## Ga2Al2Sb3As [Fmm2]
DFT (PBE) results
lattice constant a: 8.639 Å
lattice constant b: 8.640 Å
lattice constant c: 12.17 Å
density: 4.634 g/cm³
mean distance to the nearest neighbour: 2.580 Å

## rhombohedral Sb [R-3m], at 1 GPa
DFT (PBEsol) results
lattice constant a: 4.307 Å
lattice constant c: 10.92 Å
density: 6.913 g/cm³
mean distance to the nearest neighbour: 2.924 Å
shortest distance from Sb to its first shell of neighbours: 2.924 Å
longest distance from Sb to its first shell of neighbours: 3.257 Å
experiment: Sb (A7 (Sb-I), R-3m) at ambient pressure: a = 4.301 Å (4 K, X-ray diffraction); Sb (α, R-3m) at ambient pressure: density = 6697 kg/m³ (298 K)

## Sr3Hf2ZrO9 [P-3m1, No. 164]
DFT (PBEsol) results
lattice constant a: 5.810 Å
lattice constant c: 7.116 Å
density: 6.825 g/cm³
mean distance to the nearest neighbour: 2.220 Å

## CoAl [R-3m, No. 166], antiferromagnetic order between adjacent (11-20) planes
DFT-LDA results
density of states within about 0.4 eV of the Fermi level: 1.116 states/eV per atom
largest spin moment on one atom: 0.000 μB

## SnZn3Hf4O12 [Im-3, No. 204]
DFT (PBEsol) results
elastic constant C44: 68.50 GPa
Poisson's ratio (Hill average): 0.315
longitudinal speed of sound in a polycrystal: 6.088 km/s
transverse speed of sound in a polycrystal: 3.164 km/s
elastic Debye temperature: 463.5 K

## Nb4CN3 [P-3m1, No. 164], (11-20) plane strained biaxially by -1.6%
DFT (PBEsol) results
density of states within about 0.2 eV of the Fermi level: 0.295 states/eV per atom
energy relative to the unstrained cell: 12.44 meV/atom
mean in-plane stress, positive in tension: -11.65 GPa

## ZnGa2S4 [Ama2, No. 40]
PET-OMAD-S (machine-learned potential) results
volume: 20.5 Å³ per atom

## ordered Sn1.5Si1.5Ge2C [Pmm2, No. 25]
DFT-LDA results
calculated band gap: 0.00 eV

## Ti2NbN3 [P-3m1, No. 164], (0001) plane strained biaxially by -1%
DFT (PBE) results
density of states within about 0.2 eV of the Fermi level: 0.453 states/eV per atom
mean in-plane stress, positive in tension: -4.803 GPa

## Pb7SeTe6 [C2/m]
GFN1-xTB (tight binding) results
remark: without LO-TO splitting
highest zone-center phonon: 167 cm⁻¹

## ZrS2, 2D sheet
DFT-LDA results
remark: without LO-TO splitting
highest zone-center phonon: 350 cm⁻¹

## Ba3HfTi2O9 [Pmm2, No. 25], under uniaxial strain of -0.8% in the [010] direction
DFT (PBEsol) results
calculated band gap: 2.11 eV

## Hf3Nb3Al2C4 [P3m1]
DFT (PBE) results
volume: 14.3 Å³ per atom

## ZrSiC2 [P3m1, No. 156]
r2SCAN meta-GGA results
remark: doubtful: it includes the strain energy of another functional's geometry
formation energy: -0.17 eV per atom

## Ge3Si [P3m1], -0.5% uniaxial strain along [0001]
DFT (PBE) results
remark: without LO-TO splitting
highest zone-center phonon: 385 cm⁻¹

## B2 CoGa, (001) plane strained biaxially by -1.5%
DFT (PBEsol) results
calculated band gap: 0.00 eV